DFT results

AlSiTe [R-3m], sheet, 1 layer
functional: HISS+SOC
calculated band gap: 2.34 eV

FeCu2SiSe4 [Fmm2]
functional: DFT-HSE06
remark: not the ground state
calculated band gap: 1.59 eV

MoW2Nb [Fm-3m]
functional: HSEsol+SOC
calculated band gap: 0.00 eV

Cu4Au [I4/mmm]
functional: DFT (LDA)
calculated band gap: 0.00 eV

FeSi-type GaPd (001) surface, thickness t = 7.3 Å
functional: DFT-HSE06
calculated band gap: 0.00 eV

TiV2WN2 [Imm2], (010) surface, 8.4 Å film
functional: v2-sregTM
calculated band gap: 0.00 eV

ZnAgPS4 [I-4]
functional: WC
calculated band gap: 2.30 eV
measured: ZnAgPS4 (Pna21): band gap 2.76 eV (powder, optical gap)

Ag3Au4Pd [I4/mmm]
functional: HSE12s
calculated band gap: 0.00 eV

V5Nb (10-10) surface [P-3m1], thickness t = 3.7 Å
functional: DFT-r2SCAN
calculated band gap: 0.00 eV

Sn2Pd6Si, slab model of the (10-10) surface, roughly 12 angstroms thick, using the ordered phase's crystallographic axes, outermost palladium atoms replaced by nickel
functional: DFT-HSE06
calculated band gap: 0.00 eV

UO2Br [Cmcm]
functional: HSE06+D3(BJ)
calculated band gap: 2.37 eV

ordered Sn0.5Ge0.5Se2 [C2/c]
functional: HSE06+D3
calculated band gap: 0.89 eV

Ga4TeSeS2 [Pm], sheet, 2 layers
functional: HISS
calculated band gap: 2.36 eV

L12 Pt3In [Pm-3m], (111) surface, 9.2 Å film
functional: PBEsol+SOC
calculated band gap: 0.00 eV
measured: bulk Pt3In (Cu3Au type, Pm-3m): band gap 0 eV (a metal, no gap)

CrKCs2Br6 (110) surface [Fm-3m], thickness t = 11.8 Å
functional: HSE12
calculated band gap: 3.05 eV

AlWTaTi (110) surface [P4mm], thickness t = 4.6 Å
functional: DFT (LDA)
calculated band gap: 0.00 eV

Mo2Co2IrSi4 [Cm]
functional: BEEF-vdW
calculated band gap: 0.00 eV

KF [Pm-3m]
functional: WC
calculated band gap: 6.64 eV
measured: KF (Fm-3m): band gap 11.0 eV

SnInPt4Ba2 (10-10) surface [P-3m1], thickness t = 8.0 Å
functional: HSE12
calculated band gap: 0.00 eV

NbTa4Ge3 (001) surface [I4/mcm], thickness t = 11.4 Å
functional: DFT-r2SCAN
calculated band gap: 0.00 eV

BaCu2Se2 [P-3m1]
functional: DFT-HSE06
calculated band gap: 1.67 eV
measured: BaCu2Se2 (Pnma): band gap 1.63 eV (diffuse reflectance)

AuCaSr2 (001) surface [Pnma], thickness t = 10.7 Å
functional: r²SCAN+D3(BJ)
calculated band gap: 0.00 eV

InNa5O4 (010) surface [Pmmn], thickness t = 15.2 Å
functional: r²SCAN+D4
calculated band gap: 1.90 eV

Pt2Rh3RuIr [Cm]
functional: HSE12s
calculated band gap: 0.00 eV

Al3Fe6Zr2Hf [Immm]
functional: DFT-r2SCAN
calculated band gap: 0.00 eV

Zn2SnTe4 [Fmm2]
functional: DFT-HSE06
calculated band gap: 1.15 eV

ordered Ba0.5Ca0.5As (11-20) surface [P-6m2], thickness t = 9.4 Å
functional: DFT-r2SCAN
calculated band gap: 0.00 eV

GaTi2C (11-20) surface [R3m], thickness t = 6.1 Å
functional: DFT-r2SCAN
calculated band gap: 0.00 eV

In3ZrHf2, slab model of the (010) surface, film thickness ca. 13 Å, Miller indices {110} in the underlying tetragonal lattice, Cd substitution at the outermost In positions
functional: HSEsol+SOC
calculated band gap: 0.00 eV

PbLiCsSe2, slab model of the (001) surface, roughly 10 angstroms thick, using the ordered phase's crystallographic axes, outermost cesium atoms replaced by thallium
functional: DFT (LDA)
calculated band gap: 0.94 eV

Ag3Ti3Hf3HgMg2 [Cmm2]
functional: HISS+SOC
calculated band gap: 0.00 eV

VTi2Si3 (010) surface [Amm2], thickness t = 3.7 Å
functional: DFT-HSE06
calculated band gap: 0.00 eV